Simulation summary

crystal  symmetry  system  functional  remark  result  expt.
Sc2InGaSe6  R3, rhombohedral  -  MACE-MPA-0 (machine-learned potential)  -  frequency of the lowest Γ-point optical mode (negative values denote imaginary frequencies) 42.26 1/cm  -
beta-pyrochlore CsOs2O6  -  external pressure of 12 GPa  r2SCAN+D3(BJ)+SOC  -  volume 13.5 A^3/atom  -
Hf4NbC5  R-3m, rhombohedral  lattice parameters set to Ta4NbC5 values  WC  -  mean density of states in a window of roughly ±0.2 eV centred on EF 0.222 states/eV per atom  -
delafossite PdCoO2  R-3m  -  PBE  -  ⟨vF⟩ 4.256 10⁵ m/s  -
CdZnSeTe  R3m, rhombohedral  +0.8% equibiaxial strain in (0001)  mBJ  -  theoretical bandgap energy 1.84 eV  -
Ni3Cu3Sn2  Pm, monoclinic  -2% [100] uniaxial strain  r2SCAN  -  volume 13.1 A^3/atom  -
gray Se  -  -1% [11-20] uniaxial strain  MACE-MPA-0+D3(BJ) (machine-learned potential)  -  volume 28.6 A^3/atom  unstrained Se (P3221): volume 27.10 Å³/atom (diffraction)
Ba2BiSbO6  P4/mmm, tetragonal  under +1.2% shear between [001] and [110]  PET-OMAD-S (machine-learned potential)  -  strain-induced change in total energy 0.324 meV per atom; shear stress 0.549 GPa  -
Ge2SbAlTe5  P3m1  -2% biaxial strain in the (0001) plane  LDA  -  strain-induced change in total energy 6.741 meV per atom; half-trace of the in-plane stress tensor (compression negative) -2.032 GPa  -
KLiNb2O6  R3  -  SevenNet-0+D3(BJ) (machine-learned potential)  -  volume 12.6 A^3/atom  -
Mg3Zn5S7Se  P3m1, trigonal  -  PBE+D3  -  theoretical bandgap energy 1.80 eV  -
FeSe  P63/mmc, hexagonal  (10-10)-layered antiferromagnetic order  PBEsol  -  mean density of states in a window of roughly ±0.4 eV centred on EF 1.050 states/eV per atom; maximum site-projected spin moment 2.178 μB; energy difference E − E(FM start) -17.19 meV per Fe atom  -
Cr2Sb2Al2O9  Pbam, orthorhombic  -  r2SCAN  -  maximum site-projected spin moment 2.820 μB  -
orthorhombic SiSe2  -  +0.75% equibiaxial strain in (001)  r2SCAN+D3(BJ)  -  electron effective mass m* 0.71 mₑ  -
Cu2InGaO4  P-3m1, trigonal  under +2.25% shear between [1-100] and [0001]  SevenNet-l3i5 (machine-learned potential)  without LO-TO splitting  maximum zone-center phonon frequency (no LO-TO splitting) 692 1/cm  -
TaCrN2  P-6m2, hexagonal  -  MACE-MPA-0 (machine-learned potential)  -  volume 10.0 A^3/atom  -
Eu2NdNi13B2  P6/mmm, hexagonal  -  PBE+U  -  volume 13.4 A^3/atom  -
LuRu3C  Pm-3m, cubic  +1.2% equibiaxial strain in (110)  PBEsol  -  volume 13.8 A^3/atom  -
WNb2SnS8  C2/m  -  PET-OMAD-S (machine-learned potential)  -  compression modulus 46 GPa  -
Sr2OBr2  Cmmm  -  r2SCAN  -  electron effective mass m* 0.46 mₑ  -
InGa5As3Sb3  P3m1, trigonal  -  PET-OMat-S+D3(BJ) (machine-learned potential)  without LO-TO splitting  maximum zone-center phonon frequency (no LO-TO splitting) 254 1/cm  -
FeRh6B3  Cm, monoclinic  -  PBE  -  volume 11.6 A^3/atom  -
WTi3O8  P2/m  at 2.5 GPa  PBEsol  -  maximum distance from Ti to its first-shell neighbors 1.995 Å; relative volume variation -1.029 %  -
Li3TlV2O6  Pc, monoclinic  -  PBE+U  -  enthalpy of formation -2.20 eV per atom  -